Simulation summary

GeSe (F-43m) by rev-vdW-DF2 -> formation energy 0.1 eV per atom [expt.: GeSe (Pnma): formation enthalpy -50.3 kJ/mol (298.15 K)]
TaNbMo2As4 (Pm), -3.6% biaxial strain in the (001) plane by PET-OMat-S (machine-learned potential) -> volume 17 Å³ per atom
Mg3Zn5Te8 (Pmm2), Pmm2 order with 25% unlike pairs by r2SCAN meta-GGA -> energy relative to the Pmm2 order with 54% unlike pairs -4.549 meV/atom
Au2VCS (P-6m2), on the lattice of Tl2VCS by DFT (PBE) -> mean distance to the nearest neighbour 2.474 Å, mean distance from the Au site to its 4 nearest neighbours 2.791 Å
TlGeI3 (R3m) by DFT-LDA -> theoretical band gap 0.3 eV
Sn2GeSiO8 (P1) by rigid-ion Morse (force field) -> shear modulus (Hill average) 112.2 GPa, Young's modulus (Hill average) 286.0 GPa, highest zone-centre vibration of the computed cell 942.4 cm⁻¹, energy relative to the P2/m order 9.928 meV/atom, Poisson's ratio (Hill average) 0.274, longitudinal speed of sound in a polycrystal 7.633 km/s
WMoTe4, sheet, +1.6% biaxial strain in its plane by DFT (PBEsol) -> lowest optical phonon at the zone centre (negative if imaginary) 71.09 cm⁻¹
Ge5Sn3 (P3m1), -3% biaxial strain in the (11-20) plane by DFT (PBE) -> lattice constant a 4.232 Å, lattice constant c 13.73 Å, density 5.473 g/cm³, mean distance to the nearest neighbour 2.539 Å, shortest distance from Ge to its first shell of neighbours 2.445 Å, longest distance from Ge to its first shell of neighbours 2.642 Å
Ru3Ni (P-6m2), +2% biaxial strain in the (0001) plane by DFT (PBEsol) -> volume 13 Å³ per atom
YNbO4 (P2/c), +2% biaxial strain in the (010) plane by GW (G0W0@PBE) -> theoretical band gap 5.0 eV [expt.: unstrained YNbO4 (monoclinic fergusonite, C2/c): band gap 4.55 eV (powder, UV-vis diffuse reflectance)]
BaPb7Zn4S12 (Pm) by PET-OMat-S (machine-learned potential) -> lowest optical phonon at the zone centre (negative if imaginary) 14.26 cm⁻¹
PbSnO2S (P4/mmm) by DFT (PBE) -> density 7.360 g/cm³, mean distance to the nearest neighbour 2.340 Å, lattice constant a 4.135 Å, lattice constant c 5.145 Å, mean distance from the Sn site to its 4 nearest neighbours 2.068 Å
YScGa4N6 (Cm) by DFT (PBEsol) -> theoretical smallest direct gap 2.727 eV
In2GaAlO6 (Cm) by SevenNet-0 (machine-learned potential) (remark: without LO-TO splitting) -> highest zone-center phonon frequency 715 cm⁻¹
MnWSb2 (P-3m1) by DFT (PBE) -> net magnetic moment 0.5 μB per atom
InScAl2N4 (P-42m) by r2SCAN meta-GGA -> volume 13 Å³ per atom
WN2 (Fd-3m), +4.5% uniaxial strain along [001], other dimensions held by DFT (PBE) (remark: doubtful) -> hole mass (harmonic mean over directions) 0.208 m_e
CaV2As2O10 (Fdd2) by PBE+U -> lattice constant a 11.92 Å, lattice constant b 16.88 Å, lattice constant c 7.500 Å
InGa2As3 (P63mc) by HSE06+D3(BJ) -> theoretical band gap 0.4 eV
SnGe7 (P-43m) by DFT-LDA (remark: doubtful) -> density of states within about 0.2 eV of the Fermi level 0.037 states/eV per atom
AlGa4P3As2 (R3m) by GFN1-xTB (tight binding) (remark: without LO-TO splitting) -> highest zone-center phonon frequency 367 cm⁻¹
MnCo4Ni3 (P-4m2), +2% uniaxial strain along [001] by MACE-MPA-0 (machine-learned potential) -> energy relative to the unstrained cell 2.551 meV/atom, uniaxial stress, positive in tension 3.771 GPa
HfWO5 (Pmma) by WC -> formation energy -2.8 eV per atom
RuPd2Ni3Si3 (Amm2), +3% biaxial strain in the (001) plane by DFT (PBEsol) -> longest distance from Si to its first shell of neighbours 2.605 Å, strain normal to the (001) plane -3.567 %
V2Te3 (R-3), +2% biaxial strain in the (0001) plane, other dimensions held by DFT (PBE) -> net magnetic moment 0.8 μB per atom
ReNbS2Te2, sheet, +2.4% biaxial strain in its plane by r2SCAN meta-GGA (remark: doubtful) -> electron affinity 3.9 eV
InAu2Sb3 (P3m1) by rev-vdW-DF2 -> density of states within about 0.2 eV of the Fermi level 0.548 states/eV per atom
EuZn2PAs (P3m1), +2.4% shear strain between [11-20] and [1-100] by DFT (PBE) -> theoretical band gap 0.0 eV
Ga (Im-3m) by DFT (PBEsol) -> density of states within about 0.2 eV of the Fermi level 0.401 states/eV per atom, mean Fermi velocity 16.57 10⁵ m/s
Ga7P4Sb3 (Cm) by PET-MAD-S 1.6 (machine-learned potential) -> volume 24 Å³ per atom
LaScAl2O6 (Imm2) by DFT (PBE) -> hole mass (harmonic mean over directions) 1.124 m_e
Ga4P3Sb (Amm2) by PBE0 -> theoretical smallest direct gap 1.592 eV